DFT results

Task: estimate the HSE06//r2SCAN+rVV10 result for the removal of one surface atom as ZnF2(g) on initially bare wurtzite-structure ZnO(10-10) in which each of 3.0 O per nm² has been replaced by 2 F (1.34 nm² surface cell) (remark: not checked against measurements; an upper bound).
Answer: lowest removal energy found among the sites, with any ligands supplied by the surface 3.55 eV

Q: What does rev-vdW-DF2 give for the surface reaction CHCH(CH)O(ads) + O(ads) → CHCH(C)O(ads) + OH(ads) on Ir(211) (remark: not checked against measurements)?
A: The reaction energy at infinite separation of the adsorbed species is 0.25 eV.

Task: estimate the scalar-relativistic r2SCAN result for an isolated neutral As–Rh atom pair (sign convention: + for a positive Rh end, state: lowest found).
Answer: dipole moment μ at an interatomic distance of 1.3 Å -1.64 D, dipole moment μ at an interatomic distance of 1.4 Å -1.10 D, dipole moment μ at an interatomic distance of 1.5 Å -0.67 D, dipole moment μ at an interatomic distance of 1.6 Å -0.33 D, dipole moment μ at an interatomic distance of 1.8 Å 0.15 D and dipole moment μ at an interatomic distance of 2 Å 0.55 D

Task: estimate the PBEsol on r2SCAN+rVV10 geometries result for the perovskite compound CaZrO3 (P21/m phase, (001) film, biaxial strain of -3%, a ≤ b in pseudocubic notation) (remark: not checked against measurements).
Answer: mean Ca Born charge Z* parallel to a 2.43 e, average Born effective charge of Ca along the b axis 2.32 e, average Born effective charge of Ca along the c axis 2.47 e, mean Zr Born charge Z* parallel to a 5.95 e, average Born effective charge of Zr along the b axis 5.76 e and average Born effective charge of Zr along the c axis 5.71 e

Q: What does optB88-vdW//rev-vdW-DF2 give for the dissociation step *CCHCHC(C)CHC → *CCHCHCCHC + *C on the (0001) facet of Ru (remark: not checked against measurements)?
A: The reaction energy at infinite separation of the adsorbed species is -0.17 eV.

Task: estimate the scalar-relativistic r2SCAN result for an isolated neutral Ni–Sb atom pair (lowest electronic state found, unrestricted calculation).
Answer: ⟨S²⟩ value at R = 0.7 Å 0.76, ⟨S²⟩ value at R = 0.8 Å 0.76, ⟨S²⟩ value at R = 0.9 Å 0.76, ⟨S²⟩ value at R = 1 Å 0.76, ⟨S²⟩ value at R = 1.1 Å 0.76 and ⟨S²⟩ value at R = 1.2 Å 3.76

Task: estimate the LAK on r2SCAN geometries result for an O atom (bonded to 2 In, 1 Ga and 1 Zn at 1.91 to 2.30 Å) in amorphous In-Ga-Zn oxide (In:Ga:Zn = 10:1:1) (defect-free, quenched sample 3) (remark: such values missed their lab check; a learned potential made the glass).
Answer: ¹⁷O quadrupolar coupling constant C_Q 3.67 MHz

Task: estimate the LAK on r2SCAN geometries result for an In atom (neighbours O at 2.07, 2.07, 2.10 and 2.16 Å; nearest metal In at 3.09 Å; 2.15 Å from the defect) at an O vacancy (charge +1; the missing O was bonded to 2 In and 1 Zn; nearest metals In at 2.0 Å, Zn at 2.1 Å, In at 2.2 Å, Ga at 3.5 Å and In at 3.5 Å) in amorphous InGaZnO_x (In/Ga/Zn molar ratio 4/2/3) (remark: a learned potential made the glass; it may ionize in a larger cell; this form is never the stable one in HSE06).
Answer: l = 0 component of the spin population in the atom's PAW augmentation sphere 0.035 electrons, p-projected spin density integrated over the atomic PAW sphere 0.019 electrons and d spin density integrated over the atom's PAW sphere 0.006 electrons

Task: estimate the harmonic transition-state theory on rev-vdW-DF2 result for the reaction CH2CH* + O* → C2H2* + OH* on Mo(111) (remark: this method missed its lab check on barriers).
Answer: 200 °C forward rate constant per site at unit coverages, log10(k/s⁻¹) 3.3, 300 °C forward rate constant per site at unit coverages, log10(k/s⁻¹) 5.0, 400 °C forward rate constant per site at unit coverages, log10(k/s⁻¹) 6.3 and log₁₀(k_−1/s⁻¹), reverse step, per site with θ = 1 for each reacting adsorbate, T = 300 °C 2.7

Q: What does HSE06 ΔSCF on r2SCAN geometries give for a H–vacancy defect pair (H_i–V_O) in ordered Hf0.5Zr0.5O2 (No. 7) (polar orthorhombic phase, Hf and Zr in alternate (001) planes, charge +1, on the O site with 2 Hf at 2.04 to 2.14 Å and 1 Zr at 2.17 Å, atom: Hf with 1 H at 2.10 Å and 6 O at 2.10 to 2.20 Å, 2.1 Å from the defect) (remark: such values missed their lab check, which had only other elements; the H fills the vacancy; the frozen core may make Hf's shifts 10 to 20% too large)?
A: The Hf 4f BE shift vs. pristine crystal is 0.32 eV.

Q: What does HSE06 on r2SCAN geometries give for an O atom (bonded to 1 Ga and 3 Zn; 2.84 Å from the defect) at an O vacancy (charge 0; the missing O was bonded to 1 In, 1 Ga and 2 Zn; nearest metals Zn at 1.6 Å, Ga at 1.8 Å, Zn at 1.8 Å, In at 2.9 Å and Zn at 3.4 Å) in amorphous InGaZnO_x (In/Ga/Zn molar ratio 2/1/2) (remark: such values missed their lab check; a learned potential made the glass)?
A: The ¹⁷O quadrupolar coupling constant C_Q is -3.03 MHz.

Task: estimate the RPBE at r2SCAN's lattice result for a H–W defect pair (H_i–W_Hf) in monoclinic hafnium dioxide (No. 14) (defect charge -1, C1 point symmetry).
Answer: hydrogen–tungsten bond distance in the defect center 1.675 angstrom

Task: estimate the r2SCAN-D4//ωB97X-D3(BJ) result for the CoHCl + H⁻ channel of DEA to gaseous CoH2Cl (remark: not checked against measurements; a ground state's spin is unsure; a species has a lower, rearranged form).
Answer: thermochemical threshold at 0 K 0.48 eV

Task: estimate the r2SCAN meta-GGA result for a Ga atom (bonded to 4 O; 2.79 Å from the defect) at an O vacancy holding two H (charge 0; as two H on metals; the missing O was bonded to 3 In and 1 Zn; nearest metals Zn at 1.9 Å, In at 2.2 Å, In at 2.2 Å, In at 2.3 Å and Ga at 3.1 Å) in InGaZnO4 quenched into the amorphous state at 3 K ps⁻¹ (remark: such values missed their lab check; a learned potential made the glass).
Answer: C_Q(⁷¹Ga) 14.9 MHz and quadrupole asymmetry parameter η 0.78

Task: estimate the rev-vdW-DF2 result for β-molybdenum trichloride (remark: open d shells are described poorly without a U).
Answer: volume per atom 22 Å^3/atom
In experiments on MoCl3 (C2/c), the volume is 22.32 Å³/atom (diffraction).

Task: estimate the HSE06 ΔSCF on r2SCAN+rVV10 geometries result for a C atom (in C2H5S; bonded to 2 H, C and S) of reacted EtSH (split into C2H5S (on Si) and H (on O)) on amorphous SiO2 after drying, with 1.4 free OH/nm² and exposed, strained Si centers (areal coverage of 0.69 per square nanometer) (remark: its lab check passed, but had no case like this; one small patch, and a learned potential made the glass; the surface is metastable, as it has a lower form; other products may be lower).
Answer: carbon 1s ionisation energy referred to the adsorbate-free surface's vacuum level after calibration against a single measured line 290.89 eV